Simulation summary

When Hf3ZrCN3 [R3m] (+0.5% [0001] uniaxial strain) is calculated with GGA-PBEsol, the density of states within about 0.2 eV of the Fermi energy is 0.291 states/eV per atom.

When Al2PAs [R3m] (+2.4% biaxial strain in the (0001) plane) is calculated with GGA-PBE, the wavenumber of the lowest-lying optical phonon at the Brillouin zone centre (negative if imaginary) is 94.27 cm⁻¹.

We ran PET-OMat-S (machine-learned potential) on Cu4InBi [P-6m2] and found that its formation energy per atom is 0.24 eV/atom.

We ran LDA on silica [P3121] (+1.2% equibiaxial strain in (0001)) and found that its strain-induced change in total energy is 0.496 meV/atom and its mean in-plane stress σ∥ (positive = tensile) is 0.920 GPa.

We ran PBE+D3(BJ) on Mo3ReS8 [P-6m2] (+2% uniaxial strain along [11-20]) and found that its atomic volume is 17.3 A^3/atom.

We ran GGA-PBEsol on HfZrGe2O8 [P2] (+0.5% equibiaxial strain in (100)) and found that its atomic volume is 12.2 A^3/atom.

We ran HSE06@PBE on ordered GaSe0.5S0.5 [P21/m] and found that its calculated minimum vertical band gap is 2.203 eV.

When AlYO3 [P3m1] (+2% equibiaxial strain in (0001)) is calculated with GGA-PBE, the atomic volume is 12.7 A^3/atom. In the lab, unstrained AlYO3 (P63/mmc) shows a volume of 12.34 Å³/atom (diffraction).